First-principles data

LiMg3CoO5 (space group R3m)
functional: r2SCAN+rVV10
mean atomic volume: 8.9 Å^3/atom

cubic CaPd₂In (space group Fm-3m)
functional: r²SCAN
total magnetic moment per atom: 0.00 μB per atom

monoclinic NbTeI (space group C2/m)
functional: r2SCAN+rVV10
ρ: 6.60 g/cc
cohesive energy per atom: 4.19 eV/atom
electronic DOS g(EF): 0.342 per eV per atom

orthorhombic scandium fluoride (space group Pnma)
functional: r²SCAN
K0: 94 GPa
measured: ScF3 (Pm-3m): bulk modulus 60 GPa (powder, high-pressure diffraction in silicone oil)

trigonal MgBe₂N₂ (space group P-3m1)
functional: r²SCAN
total magnetic moment per atom: 0.00 μB per atom

hexagonal WFeP₂ (space group P6₃/mmc)
functional: r²SCAN
largest atomic magnetic moment: 1.79 μB
μ_0M_s: 0.00 T
absolute spin polarisation at the Fermi level: 0.0 %
energetic preference for ferromagnetism over the lowest-lying alternative ordering: -13 meV per magnetic atom

Cs2SnI4 (space group I4/mmm)
functional: r2SCAN+rVV10 with independent particles and HSE06's gap, at long wavelengths
long-wavelength birefringence in the independent-particle approximation: 0.463
n(0) (IPA): 2.38

LiAlF4 (space group I-4)
functional: r2SCAN, of the electrons alone, at long wavelengths
refractive index anisotropy (Δn): 0.001
index of refraction: 1.202

orthorhombic yttrium fluoroselenide (space group Pmmn)
functional: r2SCAN+D4
static dielectric constant κ: 10.4

monoclinic YTiNbO₆ (space group P2₁/c)
functional: r²SCAN
static dielectric constant κ: 48.6
measured: YTiNbO6 (euxenite, Pbcn): static permittivity 19 (ceramic, at microwave frequency)

hexagonal Li₇MgB₇ (space group P-6m2)
functional: r²SCAN
resistivity ρ at 300 K: 11.0 μΩ-cm

trigonal Ca₂Au₂PbBi (space group P3m1)
functional: r²SCAN
heat of formation: -0.72 eV/atom

monoclinic AgAlP₂S₆ (space group C2)
functional: HSE
computed minimum vertical gap between the valence and conduction bands: 3.09 eV

tetragonal Li₂BaBi₂ (space group P4/nmm), wavelength: 633, thickness: 10
functional: r²SCAN
b* (yellowness/blueness): -19
CIELAB chroma: 21
planar-surface αs: 49 %
daylight transmission through a film of thickness 10 nm: 71 %
spectral bandwidth of optical hyperbolicity: 1.19 eV

BaGaH5 (space group P63/m)
functional: r²SCAN
ρ: 3.91 g/cc
cohesive energy per atom: 2.70 eV/atom

cubic Y₃ZnCl₃ (space group Pm-3m)
functional: phonons alone in PBEsol, at 300 K
electron mean free path λ (300 K): 29.0 nm

rhombohedral Li₂Mg₂In (space group R-3m)
functional: GGA-PBEsol
ρ: 2.95 g/cc
electronic DOS g(EF): 0.23 per eV per atom

orthorhombic InSnSBr (space group Pmn2₁)
functional: r²SCAN
computed Kane parameter Ep for the transition across the lowest direct bandgap: 2.60 eV
computed absorption onset relative to the band gap: 0.24 eV

trigonal SrMg₂As₂ (space group P-3m1)
functional: r2SCAN+rVV10
remark: with a line 83% as strong at 253 cm⁻¹
position of the strongest Raman peak: 111 cm-1

orthorhombic YBC (space group Cmcm)
functional: r²SCAN
heat of formation: -0.55 eV/atom

tetragonal SrIrN (space group P4₂/mmc)
functional: phonons alone in r2SCAN, at 300 K
electron MFP at room temperature from r²SCAN: 35.8 nm

TaNbRe2 (space group Fm-3m)
functional: r²SCAN
r2SCAN square-wire resistivity ρ (w = 8 nm, T = 300 K): 23.6 μΩ-cm

Ag2ZnCl6 (space group P1)
functional: r2SCAN+rVV10
mean atomic volume: 23.1 Å^3/atom

cubic cesium hexafluoroaluminate
functional: r²SCAN
high-frequency dielectric constant ε∞: 2.21
lowest zone-center optical phonon frequency: -33 cm-1
highest zone-centre vibrational frequency including the LO shift: 623 cm-1